Computed values

PBEsol+SOC predicts that cubic GaSb has a calculated band gap of 0.00 eV. Experiment gives it a band gap of 0.81 eV (zincblende, 4 K).

PBE0 gives a substitutional tellurium impurity at the bromine site in Cs₂SnBr₂I₄ (space group I4/mmm) (1/8 substitution) (remark: doubtful) a calculated widest gap near the Fermi level of 0.950 eV and a net spin moment of the cell of 3 μB. As measured, Cs2SnBr2I4 (alloy, Fm-3m) has an optical gap of 1.4 eV (film, UV-vis-NIR absorption edge).

vdW-DF predicts that the (001) surface of HfGe2 (space group Cmcm) (5.6 Å film) (remark: doubtful) has a density of states within about 0.2 eV of the Fermi level of 0.483 states/eV per atom.

DFT-PBEsol gives a (100)-oriented surface of strontium calcium titanium oxide (SrCaTi₂O₆) (space group I-42m) (8.1 Å thick) a surface energy of 1.08 J/m².

DFT-PBEsol predicts that a (110)-oriented surface of gallium aluminum nitride (GaAlN₂) (space group P4/mmm) (4.1 Å thick) has a surface energy of 1.24 J/m².

r²SCAN+rVV10 predicts that a sheet of GeSnSTe (space group Amm2) (2 layers) (remark: doubtful) has an ionization potential of 4.42 eV.

DFT-PBE predicts that neutral zinc on the platinum site in Pt-Zn-Ag compound Pt₂ZnAg (space group P4/mmm) (32-atom simulation cell, with respect to the elemental phases) (remark: doubtful: it includes the strain energy of another functional's geometry) has a formation energy of -0.61 eV.

DFT-PBEsol predicts that the Pd-Cd compound PdCd₃ (space group Pm-3m) has a lattice constant a of 4.168 Å.

DFT-PBE predicts that molybdenum chromium germanide (MoCr₂Ge₆) (space group C222) has a lattice constant a of 4.762 Å, a lattice constant b of 8.217 Å, a lattice constant c of 6.682 Å, a density of 8.076 g/cm³, a mean distance to the nearest neighbour of 2.591 Å and a shortest distance between two atoms of 2.573 Å.

DFT (LDA) gives cobalt nickel germanide (CoNi₂Ge₆) (space group Immm) a density of states within about 0.4 eV of the Fermi level of 0.398 states/eV per atom.

DFT-PBE gives MnTiSb2 (space group P-3m1) (remark: without LO-TO splitting) a highest zone-center phonon frequency of 242 cm⁻¹.

rSCAN gives neutral aluminum on the phosphorus site in Al₂PSb (space group P-4m2) (32-atom simulation cell, with respect to the elemental phases) (remark: doubtful: it includes the strain energy of another functional's geometry) a formation energy of 3.19 eV.

DFT (r2SCAN) predicts that a sheet of PbGeS₃ has an ionization potential of 6.11 eV.

SCAN gives CrSBr (space group Pmmn) a largest spin moment on one atom of 2.986 μB. In experiments on it, the ordered moment is 3.09 μB (orthorhombic FeOCl-type, for Cr, 1.8 K, neutron powder diffraction).

DFT-PBEsol gives a (001)-oriented SnGeSi surface (space group C2/m) (hydrogen-terminated film, 10.6 Å thick) a calculated smallest direct gap of 0.843 eV.

DFT-PBE predicts that the (10-10) surface of Ti2CO (space group R-3m) (3.5 Å film) has a calculated band gap of 0.00 eV.

PET-MAD-S 1.6+D3(BJ) (machine-learned potential) gives TiPt2S2Se4 (space group Cm) a bulk modulus of 40 GPa.

DFT (r2SCAN) gives a (11-20)-oriented NiTeSe surface (space group P3m1) (9.3 Å thick) a work function of 4.87 eV.

DFT (r2SCAN) gives a (100)-oriented surface of zirconium titanium niobium nitride (Zr₂Ti₂NbN₅) (space group C2/m) (4.5 Å thick) a density of states within about 0.2 eV of the Fermi level of 0.581 states/eV per atom.

DFT (r2SCAN) predicts that a neutral boron-site vacancy (site 2 of 2) in yttrium scandium boride (YSc₃B₈) (space group P6/mmm) (24 atoms per supercell) has a mean outward shift of the defect site's first shell of neighbours of 0.245 Å and a largest shift of a host atom of 0.294 Å.

DFT-PBEsol gives S substituting for Se in NaInSe2 (space group R-3m) (1 in 14) a substitution energy of -0.19 eV.

GLLB-SC gives SnSi₂Ge₃ (space group Pmn2₁) a calculated smallest direct gap of 0.619 eV.

DFT (r2SCAN) gives LuGaB4 (space group Cmmm) (remark: doubtful) a density of states within about 0.4 eV of the Fermi level of 0.112 states/eV per atom.

LAK predicts that P substituting for O (site 2 of 6) in Bi2Ti4O11 (space group C2/m) (9.09% P) (remark: doubtful) has a net spin moment of the cell of 1 μB and a largest spin moment on one atom of 0.309 μB.

DFT-PBEsol gives a (0001)-oriented surface of Li-Ga compound Li₃Ga₂ (space group R-3m) (18.4 Å thick) a surface energy of 1.90 J/m².

DFT-PBEsol gives alpha-cristobalite GeO2 (space group P41212) a lattice constant a of 4.954 Å, a lattice constant c of 7.210 Å, a density of 3.927 g/cm³, a mean distance to the nearest neighbour of 1.770 Å and a shortest distance between two atoms of 1.770 Å. Measurements on it find a = 4.99, c = 7.06 Å (α-cristobalite type). Measurements on GeO2 (phase not stated) find a density of 4.25 g/cm³.

DFT (LDA) predicts that a sheet of GeAsSe (space group Pnna) (3-layer stack) has an electron affinity of 4.30 eV.

DFT-PBEsol gives the Ti-Ga-Al compound Ti₄GaAl₃ (space group Cmmm) a lattice constant a of 5.571 Å, a lattice constant b of 11.14 Å and a lattice constant c of 4.015 Å.

DFT-PBEsol gives Li8I7Br (space group Fmmm) (close pair) a shortest distance between the two Br atoms of 4.085 Å.

DFT (LDA) predicts that PbGeO₃ (space group R3c) has a calculated gap between filled and empty levels of 0.000 eV.

PBE+D3(BJ) predicts that a sheet of Mo2Se3Te (space group Pmc21) (2 layers) has a calculated smallest direct gap of 0.993 eV. When Mo2Se3Te (alloy, P63/mmc) is measured, the optical gap is 1.42 eV (1 layer, photoluminescence peak).

DFT-PBEsol gives the (111) surface of Nb3Sn (space group Pm-3m) (7.2 Å film) (remark: doubtful: the k-mesh, or the interpolation on it, may be too coarse) a density of states within about 0.2 eV of the Fermi level of 1.300 states/eV per atom.